Calculated properties

- gallium(III) antimonide (GaSb): PET-MAD-S 1.6 (machine-learned potential) Vickers hardness (empirical estimate) 4.307 GPa, longitudinal speed of sound in a polycrystal 3.970 km/s, transverse speed of sound in a polycrystal 2.278 km/s, elastic Debye temperature 245.4 K [measured: Knoop hardness = 4.4 GPa, longitudinal speed of sound = 4.3 km/s, transverse speed of sound = 2.52 km/s, Debye temperature = 274 K (zincblende, 200 K, calorimetric)]
- gallium monoarsenide (GaAs): GFN1-xTB (tight binding) Vickers hardness (empirical estimate) 4.388 GPa, longitudinal speed of sound in a polycrystal 4.360 km/s, transverse speed of sound in a polycrystal 2.414 km/s, elastic Debye temperature 277.3 K [measured: Knoop hardness = 750 kgf/mm² (300 K), longitudinal speed of sound = 5.12 km/s, transverse speed of sound = 3.35 km/s (single crystal, 300 K, piezoelectrically active shear mode), Debye temperature = 346 K (zincblende, from elastic constants)]
- indium monoantimonide (InSb): RPBE+D3 (remark: doubtful) Vickers hardness (empirical estimate) 2.906 GPa, longitudinal speed of sound in a polycrystal 3.435 km/s, transverse speed of sound in a polycrystal 1.868 km/s, elastic Debye temperature 188.6 K [measured: Knoop hardness = 223 kgf/mm² (zincblende, 300 K), longitudinal speed of sound = 3.59 km/s (293 K), transverse speed of sound = 1.91 km/s (293 K), Debye temperature = 202 K]
- In4PN3 (P-43m): DFT-PBEsol (remark: doubtful) Vickers hardness (empirical estimate) 6.039 GPa, longitudinal speed of sound in a polycrystal 5.107 km/s, transverse speed of sound in a polycrystal 2.531 km/s, elastic Debye temperature 324.6 K
- germanium (Ge): GFN1-xTB (tight binding) Vickers hardness (empirical estimate) 5.105 GPa, longitudinal speed of sound in a polycrystal 4.812 km/s, transverse speed of sound in a polycrystal 2.615 km/s, elastic Debye temperature 299.5 K [measured: Vickers hardness = 780 kgf/mm² (diamond), longitudinal speed of sound = 5.41 km/s, transverse speed of sound = 3.1 km/s (293 K), Debye temperature = 374 K]
- alpha-elemental tin: GFN1-xTB (tight binding) Vickers hardness (empirical estimate) 2.711 GPa, longitudinal speed of sound in a polycrystal 3.800 km/s, transverse speed of sound in a polycrystal 1.771 km/s, elastic Debye temperature 182.5 K [measured: Debye temperature = 210 K (gray); Sn (I41/amd): Vickers hardness = 0.05 GPa, transverse speed of sound = 1.67 km/s (polycrystal, 295 K); Sn (phase not stated): longitudinal speed of sound = 3.32 km/s (plate (bulk) velocity)]
- cubic Ga4SbAs3 (P-43m): PET-MAD-S 1.6 (machine-learned potential) Vickers hardness (empirical estimate) 5.758 GPa, longitudinal speed of sound in a polycrystal 4.539 km/s, transverse speed of sound in a polycrystal 2.672 km/s, elastic Debye temperature 304.4 K
- 3C-carborundum (F-43m): PET-MAD-S 1.6+D3(BJ) (machine-learned potential) Vickers hardness (empirical estimate) 26.30 GPa, longitudinal speed of sound in a polycrystal 11.63 km/s, transverse speed of sound in a polycrystal 7.318 km/s, elastic Debye temperature 1105 K [measured: microindentation hardness = 25.5 GPa (β), longitudinal speed of sound = 11.2 km/s (cubic), Debye temperature = 1200 K (3C); SiC (phase not stated): transverse speed of sound = 7.27 km/s (approximate)]
- indium monoarsenide (InAs): revPBE Vickers hardness (empirical estimate) 3.810 GPa, longitudinal speed of sound in a polycrystal 3.901 km/s, transverse speed of sound in a polycrystal 2.195 km/s, elastic Debye temperature 233.8 K [measured: microindentation hardness = 330 kgf/mm², or 3.24 GPa (sphalerite), longitudinal speed of sound = 4.2 km/s, transverse speed of sound = 2.35 km/s, Debye temperature = 249 K (sphalerite, 0 K)]
- cubic SnSi7 (P-43m): DFT (LDA) Vickers hardness (empirical estimate) 8.251 GPa, longitudinal speed of sound in a polycrystal 7.200 km/s, transverse speed of sound in a polycrystal 4.207 km/s, elastic Debye temperature 501.9 K